Simulation summary

Task: estimate the DFT-PBE result for the (010) surface of TiPdSi2 (space group P21/m) (5.3 Å film).
Answer: work function 4.29 eV

Task: estimate the DFT-r2SCAN result for the tetragonal Nb2Cr2CN (110) surface (space group P4mm) (8.6 Å thick layer).
Answer: work function 4.14 eV

Task: estimate the DFT (LDA) result for the orthorhombic ZrTiSi4 (010) surface (space group Amm2) (3.6 Å thick layer).
Answer: work function 4.72 eV

Task: estimate the DFT-PBE result for the bcc Mo (110) surface (17.6 Å thick layer).
Answer: work function 4.04 eV
Experimentally, it has a work function of 4.95 eV ((110) face).

Task: estimate the DFT-PBEsol result for the monoclinic Ti5C2N3 (100) surface (space group C2/m) (4.4 Å thick layer).
Answer: work function 4.06 eV

Q: What does PW91 give for the B2 ScRu (110) surface (space group Pm-3m) (18.2 Å thick layer)?
A: The work function is 4.12 eV.

Q: What does DFT-PBE give for the monoclinic Ti2SiGe (010) surface (space group C2/m) (5.5 Å thick layer)?
A: The work function is 4.07 eV.

Task: estimate the DFT-PBE result for the tetragonal TaNbN (100) surface (space group P4/nmm) (7.8 Å thick layer).
Answer: work function 3.63 eV

Task: estimate the DFT-PBE result for a fluorine substitutional on oxygen (F_O) in a sheet of SnO (F doping level: 25%).
Answer: work function 2.93 eV

Task: estimate the DFT-r2SCAN result for the tetragonal In4GaAs2Bi3 (100) surface (space group I-4m2) (6.9 Å thick layer).
Answer: work function 4.27 eV

Q: What does DFT-PBE give for the FeB-type HfSi (100) surface (space group Pnma) (17.2 Å thick layer)?
A: The work function is 2.78 eV.

Task: estimate the WC result for the face-centered cubic Rh (001) surface (17.2 Å thick layer).
Answer: work function 5.20 eV
In experiments on Rh (Fm-3m), the work function is 4.58 eV (outgassed surface, thermionic emission).

Q: What does DFT-PBEsol give for the (100) surface of IrO2 (space group P42/mnm) (6.7 Å film)?
A: The work function is 6.24 eV.

Q: What does DFT-PBEsol give for the trigonal Ni2In3 (0001) surface (space group P-3m1) (10.6 Å thick layer)?
A: The work function is 4.17 eV.

Q: What does rVV10 give for a sheet of TiSnSe4 (space group P2/m) (2 layers)?
A: The work function is 5.80 eV.

Q: What does DFT-PBE give for the monoclinic W2MoSi6 (100) surface (space group C2/m) (11.8 Å thick layer)?
A: The work function is 4.75 eV.

Q: What does DFT (LDA) give for the orthorhombic CrCS (100) surface (space group Pmn21) (5.8 Å thick layer) (remark: doubtful: the cells may differ in a second way, such as a distortion that only some of them made, so their differences needn't come from the stated change)?
A: The work function is 4.95 eV.

Q: What does DFT-PBE give for the (001) surface of WMo2Si6 (space group C222) (19.6 Å film)?
A: The work function is 4.18 eV.

Q: What does DFT-PBE give for the (110) surface of LaO (space group Fm-3m) (3.6 Å film)?
A: The work function is 3.08 eV.

Task: estimate the DFT (LDA) result for the monoclinic Ni3Bi4 (001) surface (space group C2/m) (11.1 Å thick layer).
Answer: work function 4.23 eV

Q: What does DFT-PBEsol give for the rhombohedral As3P (10-11) surface (space group R-3m) (5.4 Å thick layer)?
A: The work function is 4.13 eV.

Task: estimate the DFT-PBEsol result for the (111) surface of Ba (space group Fm-3m) (3.6 Å film).
Answer: work function 2.27 eV
Experiment gives Ba (Im-3m) a work function of 2.52 eV (thermionic).

Q: What does DFT-PBEsol give for the rhombohedral CoNiGeSi3 (11-20) surface (space group R3m) (3.8 Å thick layer)?
A: The work function is 4.68 eV.

Q: What does DFT-PBEsol give for the tetragonal PtNiGe (100) surface (space group I-4m2) (7.7 Å thick layer)?
A: The work function is 4.79 eV.

Q: What does DFT-PBE give for the trigonal TiWC (11-20) surface (space group P3m1) (4.5 Å thick layer)?
A: The work function is 3.60 eV.

Q: What does DFT (LDA) give for the (010) surface of PtPdGe2 (space group P21/m) (5.5 Å film)?
A: The work function is 4.85 eV.

Q: What does DFT (LDA) give for the (11-20) surface of TiClF (space group P63/mmc) (6.1 Å film)?
A: The work function is 4.17 eV.

Q: What does DFT-PBE give for the orthorhombic CGeSi4 (100) surface (space group Imm2) (5.4 Å thick layer)?
A: The work function is 4.83 eV.

Task: estimate the vdW-DF2 result for a phosphorus substitutional on bromine (P_Br) in a sheet of Y2C2IBr (1 out of 4) (remark: doubtful).
Answer: work function 5.09 eV

Q: What does DFT-PBE give for the orthorhombic SrCu2O3 (100) surface (space group Pmmn) (9.9 Å thick layer)?
A: The work function is 4.36 eV.

Task: estimate the DFT-PBEsol result for the trigonal Te (0001) surface (9.9 Å thick layer).
Answer: work function 4.60 eV
Experiment gives Te (A8, P3121) a work function of 4.76 eV (photoelectric).

Q: What does DFT-PBE give for the orthorhombic Zr3RuW2Si3 (010) surface (space group Amm2) (12.2 Å thick layer)?
A: The work function is 3.86 eV.